Simulation summary

LAK run on In2ZnTe2Se2 [C2] (remark: doubtful: it includes the strain energy of another functional's geometry) finished: E_form = -0.65 eV/atom
DFT-LDA run on Tl3AgP2Se2 [P-4m2] finished: E_form = 0.04 eV/atom
GAM run on WTi4 [I4/m] finished: E_form = 0.11 eV/atom
PET-MAD-S 1.6 (machine-learned potential) run on Pt3Mg3Ge [R-3m] finished: E_form = -0.70 eV/atom
SOGGA run on ZnNi4Sb [C2/m] finished: E_form = -0.15 eV/atom
DFT (PBEsol) run on Zr2Ta2CN [P3m1] finished: E_form = -0.90 eV/atom
DFT (r2SCAN) run on γ-TaNO finished: E_form = -2.13 eV/atom
hybrid DFT (HSE06) run on ZnCdK2P2 [P-6m2] finished: E_form = -0.42 eV/atom
DFT (PBEsol) run on scandium oxysulfide (Sc2O2S) [P6_3/mmc] finished: E_form = -3.15 eV/atom; vs expt.: formation enthalpy -1828 kJ/mol, or -3.789 eV/atom (hexagonal, 298 K)
PET-OMAD-S (machine-learned potential) run on MgCaSrPSb [Cmc2_1] finished: E_form = -1.01 eV/atom
BEEF-vdW run on In3Hg6Nb2Ta [Cmmm] finished: E_form = 0.39 eV/atom
DFT (PBEsol) run on SrTiBr6 [R-3m] finished: E_form = -1.63 eV/atom
vdW-DF3-opt1 run on Au3PSe4 [Pmn2_1] (remark: doubtful: it includes the strain energy of another functional's geometry) finished: E_form = 0.09 eV/atom
MS2 run on magnesium metavanadate (MgV2O6) [C2/m] (remark: doubtful: it includes the strain energy of another functional's geometry) finished: E_form = -2.55 eV/atom; vs expt.: formation enthalpy -2208.3 kJ/mol (298 K)
WC run on NbW2TaP4 [P-6m2] (remark: doubtful: it includes the strain energy of another functional's geometry) finished: E_form = -0.76 eV/atom
r²SCAN+D3(BJ) run on ZrV2S5Te [P3m1] finished: E_form = -1.12 eV/atom
rev-vdW-DF2 run on HgAg2GeTe4 [I-42m] finished: E_form = -0.03 eV/atom
PET-OMAD-S (machine-learned potential) run on Pd2ZrSi2 [I4/mmm] finished: E_form = -0.88 eV/atom
DFT (r2SCAN) run on W2TiCN2 [Cm] finished: E_form = -0.85 eV/atom
DFT (PBEsol) run on Mg2Ge4S3Se3 [Cm] finished: E_form = -0.59 eV/atom
PET-OMat-S (machine-learned potential) run on Pd5MgSe [P4/mmm] finished: E_form = -0.41 eV/atom
r²SCAN+D3(BJ)-ATM+SOC run on CuNb3N [Pm-3m] finished: E_form = -0.41 eV/atom
hybrid DFT (HSE06) run on MnAg2SiS3Se [Cm] finished: E_form = -0.63 eV/atom
DFT-LDA run on ZnMgS2 [R3m] finished: E_form = -1.19 eV/atom
DFT-LDA run on Ni4ZrMg [F-43m] finished: E_form = -0.46 eV/atom
DFT (PBEsol) run on Nb6VZr5 [Imm2] finished: E_form = 0.10 eV/atom
DFT (PBEsol) run on BiNi4Dy4Sb3 [P-43m] finished: E_form = -0.81 eV/atom
N12 run on Pt10SiGe [P-1] (remark: doubtful: it relaxed to a cell whose proportions differ from the given one's by over 8%) finished: E_form = -0.27 eV/atom
DFT (r2SCAN) run on Mg2Pt [I4/mcm] finished: E_form = -0.74 eV/atom; vs expt.: formation enthalpy -196 kJ/mol (at 298 K, by solution calorimetry)
vdW-DF3-opt1 run on HfPt3S3Se5 [Pm] (remark: doubtful: it includes the strain energy of another functional's geometry) finished: E_form = -0.65 eV/atom
r²SCAN+SOC run on Zr2SiGe [Pmn2_1] finished: E_form = -0.93 eV/atom
DFT (PBEsol) run on Au3Ag2Sn [R32] finished: E_form = -0.07 eV/atom